Simulation summary

formula & symmetry & experiment & functional & remark & formation energy [eV/atom] \\
\hline
Sn2Ge2C & Cm & - & DFT-PBE & - & 0.50 \\
Ga2SbCl & P-6m2 & - & DFT (LDA) & - & -0.23 \\
ZrTiGe2 & Pmmn & - & rSCAN & doubtful: it includes the strain energy of another functional's geometry & -0.57 \\
ReW3Ta2 & Cmm2 & - & DFT-PBEsol & - & -0.04 \\
ordered Ta0.4Nb0.6C & Amm2 & - & DFT-PBE & - & -0.21 \\
Sc2NbVAl4Sb4 & C222 & - & DFT-PBEsol & - & -0.27 \\
tetragonal iron telluride & P4/nmm & - & rVV10 & - & 0.01 \\
AlGa2N3 & P6_3mc & - & PBEsol+D3(BJ) & - & -0.99 \\
Hf2N2O & Cmc2_1 & - & DFT-PBEsol & - & -2.02 \\
V4TbBa5O15 & P1 & - & PBE+U & - & -3.01 \\
CSi5 & P3m1 & - & DFT-PBE & - & 0.27 \\
AlLu2ScO6 & P-6m2 & - & DFT-PBE & - & -3.34 \\
Ag2SrAs2 & I4/mmm & - & DFT-PBEsol & doubtful: it includes the strain energy of another functional's geometry & -0.45 \\
tetragonal barium titanate & - & formation enthalpy = -1659.8 kJ/mol (298 K) & r2SCAN+rVV10 & - & -3.53 \\
FeCrP2 & P-3m1 & - & DFT (LDA) & doubtful: it includes the strain energy of another functional's geometry & -0.55 \\
tungsten mononitride & P6_3mc & WN (phase not stated): formation enthalpy = -24 kJ/mol & DFT (LDA) & - & -0.41 \\
CuLi2P & Cmcm & - & PET-OMat-S (machine-learned potential) & - & -0.54 \\
LiGeH3O3 & Pna2_1 & - & PBE+D3 & doubtful: it includes the strain energy of another functional's geometry & -1.10 \\
Ru2Si & Pnma & - & DFT-r2SCAN & doubtful: it includes the strain energy of another functional's geometry & -0.40 \\
Ni3CoGe2Si2 & Pm & - & DFT-PBE & doubtful: it includes the strain energy of another functional's geometry & -0.39 \\
Sn2Cu3Pd3 & R-3m & - & DFT-r2SCAN & doubtful: it includes the strain energy of another functional's geometry & -0.20 \\
ZnNaP & P6_3mc & - & PET-MAD-S 1.6 (machine-learned potential) & - & -0.50 \\
WSeO6 & P4/mmm & - & DFT-PBE & - & -1.00 \\
Sc3FeC4 & Immm & - & DFT (LDA) & - & -0.59 \\
OsMgP2 & R3m & - & DFT-PBE & - & 0.00 \\
silicon disulfide & P4_2/mnm & SiS2 (Ibam): formation enthalpy = -250 kJ/mol (298 K, thermochemical tables) & DFT-PBE & doubtful: it includes the strain energy of another functional's geometry & -0.28 \\
BiNaO2 & R-3m & - & MACE-MPA-0 (machine-learned potential) & - & -1.29 \\
ScNa2Te2F & Cmmm & - & WC & - & -1.57 \\
Cd2PCl & R-3m & - & DFT-PBE & - & -0.34 \\
Ni2Al3 & R-3m & Ni2Al3 (P-3m1): formation enthalpy = -67.5 kcal/mol (298 K) & SevenNet-l3i5 (machine-learned potential) & - & -0.15 \\
GeSi2C3 & P3m1 & - & rev-vdW-DF2 & - & 0.55 \\
AlGaNAs & Cm & - & DFT-r2SCAN & - & -0.42 \\